Q: What does HSE06 give for RbTaTeO6 (P2/c, no. 13)?
A: The computed direct gap E_g^dir is 4.26 eV, the calculated density is 6.01 g/cm^3 and the decomposition energy (negative if stable) is -93 meV atom⁻¹.

Q: What does HSE06 give for cubic LaAlO3 (Pm-3m)?
A: The computed direct gap E_g^dir is 5.03 eV.
Experimentally, LaAlO3 (R-3c) has a band gap of 5.6 eV (single crystal, optical measurement).

Task: estimate the HSE06 result for BaGa4O7 (C2/c, no. 15).
Answer: computed direct gap E_g^dir 4.25 eV

Task: estimate the HSE06 result for Sb2P9 (C2/c, no. 15).
Answer: computed direct gap E_g^dir 1.93 eV and computed electronic band gap E_g with SOC included 1.86 eV